formula; symmetry; system; theory; remark; result; measured
Al1 Be1 Ga1 Se1 Te3; P1; -; B3LYP+SOC; -; "transverse wave speed cT in a polycrystalline solid 2.309 km/s; Debye temperature (elastic) 248.0 K"; -
cubic rubidium hexaiodotellurate(IV); -; -; DFT (PBEsol); -; "relative permittivity εr (electronic contribution, averaged over directions) 5.995; long-wavelength refractive index n∞ averaged over polarisation directions 2.448; optical birefringence (extraordinary minus ordinary) 0.000"; -
Ba3 Ga2 O6; I4/mmm; -; DFT (LDA); -; average electron effective mass 0.37 m_e; -
S1 Se1 Tl1 Y1; P6̄m2; -3.6% uniaxial strain along [0001]; DFT (PBEsol); without LO-TO splitting; highest phonon wavenumber at q = 0 (without LO–TO splitting) 275 cm^-1; -
SrAu2In; R-3m; -; hybrid DFT (HSE06); -; formation energy -0.6 eV atom⁻¹; -
Ca1 Fe2 Si2; I4/mmm; +2% uniaxial strain along [100], other dimensions held; DFT (r2SCAN); -; softest optical mode frequency at q = 0 (negative if unstable) 155.7 cm^-1; -
Co1 La1 Si1; P4/nmm; -; DFT (PBEsol); -; volume per atom 19 Å³/atom; -
F5 Fr2 Rh1; P4/mmm; -; DFT (LDA); -; calculated band gap 0.0 eV; -
SnAsSe; Pnna; -; DFT (LDA); -; volume per atom 27 Å³/atom; -
CuHg2InSe4; I-4; +0.5% biaxial strain in the (001) plane; hybrid DFT (HSE06); -; calculated band gap 0.3 eV; -
CuBC4N4; P-43m; -4.5% uniaxial strain along [001]; MACE-MPA-0 (machine-learned potential); -; "ΔE vs. the undeformed cell 0.733 meV atom⁻¹; applied uniaxial stress (σ > 0 for tension) -0.308 GPa"; -
Ge1 Pt3 Sr2; R3̄m; -; hybrid DFT (HSE06); -; volume per atom 20 Å³/atom; -
CoCN2; P63/mmc; -1% biaxial strain in the (0001) plane; rMS-RPBEl; -; "D(E) averaged from about 0.2 eV below to about 0.2 eV above EF 0.345 states/eV per atom; ΔE vs. the undeformed cell 1.501 meV atom⁻¹; average in-plane stress (tensile positive) -2.169 GPa"; -
Cd5HgSe3Te3; P3m1; -; DFT (LDA); -; volume per atom 30 Å³/atom; -
ordered BCl₀.₅Br₂.₅; Pm; at 8 GPa; rVV10; -; volume per atom 21 Å³/atom; -
ordered Cd₀.₈Hg₀.₂S₀.₄Se₀.₆; R3m; -; hybrid DFT (HSE06); -; formation energy -0.7 eV atom⁻¹; -
Cr2CoAl3; P4/mmm; -; HISS; "not the ground state; doubtful: it relaxed to a cell whose proportions differ from the given one's by over 8%"; "c13 86.58 GPa; c33 124.6 GPa; c44 111.9 GPa; largest atomic spin magnetic moment 3.822 Bohr magnetons; Poisson's ratio from the Hill-averaged bulk and shear moduli 0.216; longitudinal acoustic velocity (polycrystalline average) 6.710 km/s"; -
ordered Sn₀.₅Ge₀.₅S₂; I4̄; +3% biaxial strain in the (100) plane; DFT (r2SCAN); -; "ΔE vs. the undeformed cell 6.728 meV atom⁻¹; average in-plane stress (tensile positive) 1.303 GPa"; -
S2 Sb2 Se1; R3̄m; -; DFT (LDA); doubtful: it relaxed to a cell whose proportions differ from the given one's by over 8%; formation energy -0.3 eV atom⁻¹; -
ordered HfTe₀.₇₅Se₀.₂₅; I4mm; -; HSE06+D3(BJ); doubtful: it relaxed to a cell whose proportions differ from the given one's by over 8%; formation energy -1.0 eV atom⁻¹; -
Hf1 Pd2 Sn1; Fm3̄m; on the lattice of LiPd2Sn; HISS+SOC; -; calculated band gap 0.0 eV; -
lanthanum yttrium sulfide; Cmcm; -; revTPSS; -; calculated minimum direct energy gap 1.266 eV; LaYS3 (P21/m): band gap 2.0 eV (at an unstated temperature)
ordered Mg₀.₆Zn₀.₄; Immm; -; DFT (LDA); -; D(E) averaged from about 0.4 eV below to about 0.4 eV above EF 0.312 states/eV per atom; -
Au1 Si1 Sr1; P6₃/mmc; -; DFT (PBEsol); -; "resistivity–mean free path product in the basal plane 10.44 10⁻¹⁶ Ω m²; c-axis resistivity–mean free path product 65.41 10⁻¹⁶ Ω m²; Poisson's ratio from the Hill-averaged bulk and shear moduli 0.294; longitudinal acoustic velocity (polycrystalline average) 3.956 km/s; transverse wave speed cT in a polycrystalline solid 2.137 km/s; Debye temperature (elastic) 246.3 K"; -